Computed values

* MgTi3N4 [Pm-3m]: DFT-r2SCAN bulk modulus B 270 GPa
* LiZnGaGeP2S2 [P2]: DFT-HSE06 calculated E_g 2.11 eV
* Ba2SnWO6 [R-3]: DFT-r2SCAN magnetization M 0.00 Bohr magnetons per atom
* Cu2O [Pn-3m]: DFT-r2SCAN calculated E_g 0.77 eV; vs measured: band gap = 2.17 eV (cuprite)
* Ag2AuTaTe4 [P-42m], temperature: 300: Boltzmann equation in PET-MAD, on a structure that the potential relaxed and DFT didn't relative weight of the Wigner coherence term in κ_lat at 300 K (BTE with an ML interatomic potential) 4.61 %, proportion of heat-carrying phonon scattering due to 4-phonon interactions at 300 K (Peierls-Boltzmann equation, machine-learning force field) 31.8 %, mean free path above which phonons carry half of the heat at 300 K (Boltzmann transport, machine-learned potential) 67.8 nm, κ_ph(300 K) along a from Boltzmann transport with a machine-learned force field 1.03 W/(m·K), lattice thermal conductivity κ_b at 300 K from BTE calculations with an ML potential 1.03 W/(m·K), c-axis phonon thermal conductivity κ_ph at T = 300 K (Boltzmann transport equation, MLFF) 1.41 W/(m·K)
* ordered ZnAs0.5P0.5 [Pca2_1]: r2SCAN+rVV10 formation energy from the elements -0.21 eV per atom
* wurtzite GaN [P6_3mc]: r2SCAN with independent particles and HSE06's gap, at long wavelengths static birefringence Δn (IPA) 0.024, independent-particle refractive index in the long-wavelength limit 2.22; vs measured: refractive index = 2.5 (298 K)
* PtSnSe [R3]: r2SCAN+rVV10 average volume per atom 20.8 Å³ per atom
* PdRe2O8 [P-4]: the Bethe-Salpeter equation (on r2SCAN's bands) BSE binding energy of the lowest singlet exciton 1.710 eV, splitting between the lowest singlet and the lowest bright exciton 237 meV, energy spacing from the lowest singlet exciton (S_1) to the first nondark one 237 meV, total oscillator strength of the lowest bright exciton 0.14 per nm³, polarization-maximized oscillator strength of the lowest bright excitonic transition 0.2 per nm³, E(S_1) − E(T_1) 410.8 meV
* spinel MgRh2O4 [Fd-3m]: DFT-r2SCAN calculated E_g 1.59 eV
* Ac3RhO7 [Cmcm]: DFT-r2SCAN average volume per atom 15.6 Å³ per atom
* AuGe2 [Pbca]: r2SCAN, with independent particles k_film(365 nm) 3.84, n_film(365 nm) 1.92
* SrZnO2 [Pnma], temperature: 300: DFT-HSE06 κ_L,c (300 K, BTE, HSE06) 3.82 W/(m·K)
* CuIn3S4 [R3m], (10-11) facet: DFT-r2SCAN (remark: perhaps lowered by a distortion) surface energy per unit area 0.33 J m⁻²
* AlSi3C3N [R3m]: DFT-HSE06 calculated E_g 2.23 eV
* Zr2TiO3 [P-6]: DFT-r2SCAN magnetization M 0.00 Bohr magnetons per atom
* BaLu2PtO5 [P4/mbm], temperature: 300: Boltzmann equation in PET-MAD, on a structure that the potential relaxed and DFT didn't relative weight of the Wigner coherence term in κ_lat at 300 K (BTE with an ML interatomic potential) 20.00 %, proportion of heat-carrying phonon scattering due to 4-phonon interactions at 300 K (Peierls-Boltzmann equation, machine-learning force field) 10.0 %, mean free path above which phonons carry half of the heat at 300 K (Boltzmann transport, machine-learned potential) 5.0 nm, κ_ph(300 K) along a from Boltzmann transport with a machine-learned force field 2.17 W/(m·K), lattice thermal conductivity κ_b at 300 K from BTE calculations with an ML potential 2.17 W/(m·K), c-axis phonon thermal conductivity κ_ph at T = 300 K (Boltzmann transport equation, MLFF) 3.26 W/(m·K)
* ThSiO4 [P2_1/c]: DFT-r2SCAN ρ 7.21 g/cm3, energy relative to the most stable decomposition products 13 meV atom⁻¹, cohesive energy E_c 7.28 eV per atom; vs measured: density = 7.18 g/cm³ (huttonite (monazite group), calculated from X-ray cell)
* HfPd5Al2 [I4/mmm], spin-orbit: if heavy: the bands' velocities (r2SCAN, with PBEsol's spin-orbit correction) plasma frequency (r2SCAN, with any SOC correction) 3.81 eV
* NaInP2 [P-42_1m]: r2SCAN+rVV10 formation energy from the elements -0.38 eV per atom
* Y4BiO4Te [P4/mmm], (103) facet: DFT-r2SCAN surface energy per unit area 0.83 J m⁻²
* Cs2TiSnMo2O8(AsO4)2 [P-1], (001) facet: DFT-r2SCAN (remark: may be polar) surface energy per unit area 0.81 J m⁻²
* ZnIn2S4 [R3m]: DFT-HSE06 calculated E_g^dir 1.08 eV; vs measured: ZnIn2S4 (hexagonal, P63mc): band gap = 2.4 eV (powder, UV-vis diffuse reflectance)
* CaRh2O4 [Pnma]: DFT-HSE06 calculated E_g 2.75 eV